Computed values

| crystal | symmetry | theory | ΔHf [eV per atom] | experiment |
|---|---|---|---|---|
| γ′-Ni₃Al | Pm3̄m, no. 221 | PBE+D3 | -0.46 | formation enthalpy = -153.1 kJ/mol, or -0.3967 eV/atom |
| ReCl₃ | R3̄m, no. 166 | HSE06+D3 | -0.74 | formation enthalpy = -264 kJ/mol (298 K) |
| Pb2MnO4 | P-421c | LDA | -1.60 | - |
| aluminate sodalite Ca₄Al₆WO₁₆ | I4̄3m, no. 217 | BEEF-vdW | -3.00 | - |
| BaHgS₂ | Pmc2₁, no. 26 | revPBE+D3 | -1.26 | - |
| Cu2ZnSiS4 | Pmn21 | vdW-DF-cx | -0.58 | - |
| Li₂PbGeS₄ | I4̄2m, no. 121 | MS2 | -0.90 | - |
| cubic spinel ZnGa₂O₄ | - | revTPSS | -1.80 | - |
| Heusler Co₂TiAl | Fm3̄m, no. 225 | HSE | -0.62 | formation enthalpy = -220 kJ/mol (powder, 298 K, high-temperature direct synthesis calorimetry) |
| RbCu₂VS₄ | Ama2, no. 40 | optB86b-vdW | -0.88 | - |
| SnF₄ | I4/mmm, no. 139 | HSEsol | -2.50 | formation enthalpy = -1188 kJ/mol (298.15 K) |
| delta-YH₂ | Fm3̄m, no. 225 | revPBE | -0.63 | formation enthalpy = -221.8 kJ/mol (cubic, 298 K) |